Computed values

compound; symmetry; case; expt.; method; remark; calculated Eg (direct) [eV]
InGa4P5; I-4m2; (100) surface, 7.8 Å film; -; mBEEF; -; 1.963
monoclinic AgInMg2Se4(0 1 0) slab; Cm, No. 8; 6.4 Å thin film; -; PBEsol; -; 1.024
MgLa2HfO6; -; (11-20) film, about 11 Å thick, with S for the outermost O; -; HSE06; -; 4.229
BeGeN2; -; (110)-oriented slab, film thickness ~7 Å, plane indexed on the ordered lattice, Cd replacing the outermost Be atoms; -; HSE06; -; 1.899
rhombohedral F6RaW(11-20) slab; R-3m, No. 166; 3.8 Å thin film; -; HSE06; doubtful; 1.344
Al6PAs5; C2; (100) surface, 17.9 Å film; -; PBEsol; -; 0.874
RbCl2F; P4/mmm; (110) surface, 14.0 Å film; -; HSE06; -; 4.241
Rb2LiIrH6; P-3m1; (11-20) surface, 11.8 Å film; -; TASK; doubtful: the result may have an error that comes from the set-up or the analysis; 3.653
Ca2CdAsBi; Cmc21; (100) surface, 4.5 Å film; -; HSE06; -; 0.646
monoclinic CaO6V2(0 0 1) slab; C2/c, No. 15; 8.3 Å thin film; -; HSE06; -; 4.294
rock-salt SSr(0 0 1) slab; -; 9.0 Å thin film; bulk SSr (NaCl structure, Fm-3m): smallest direct gap = 4.83 eV (2 K, at X); HSE06; -; 3.601
wurtzite MgS; P63mc; (11-20) surface, 10.1 Å film; -; HSEsol; -; 4.421
perovskite-type CdGeO3(1 0 0) slab; -; 10.6 Å thin film; -; HSE06; -; 2.740
tetragonal AgAlSe2; P4_2/m, No. 84; -; AgAlSe2 (chalcopyrite, I-42d): band gap = 2.55 eV; HSEsol; -; 3.623
rhombohedral Cd4O5Zn(11-20) slab; R3m, No. 160; 5.2 Å thin film; Cd0.8Zn0.2O (alloy, Fm-3m): optical gap = 2.52 eV (film, Optical gap); HISS; -; 2.758
tetragonal Hg5S2Se2Te(1 0 0) slab; I-4m2, No. 119; 6.5 Å thin film; -; PBEsol; -; 0.472
Bi2Te3; Pnma; -; Bi2Te3 (R-3m): smallest direct gap = 0.18 eV; HSE06+D3; -; 1.056
monoclinic As4Ba3Mg2(0 1 0) slab; C2/m, No. 12; 4.5 Å thin film; -; HSEsol; -; 1.047
orthorhombic CsF3Na2(0 1 0) slab; Immm, No. 71; 9.1 Å thin film; -; SOGGA; -; 5.012
monoclinic N2S2Sr5(0 1 0) slab; C2/m, No. 12; 9.7 Å thin film; -; HSE06; -; 1.541
trigonal CdO6TeTi(11-20) slab; P312, No. 149; 5.2 Å thin film; -; r²SCAN+D3(BJ)-ATM; -; 2.475
rhombohedral AuBa2IO2(11-20) slab; R-3m, No. 166; 10.8 Å thin film; -; BEEF-vdW; -; 1.900
monoclinic CdGa2GeO6(0 0 1) slab; C2/c, No. 15; 5.2 Å thin film; -; PBEsol+D3(BJ); -; 1.756
YFBr2; P63/mmc; -; -; rev-vdW-DF2; -; 3.616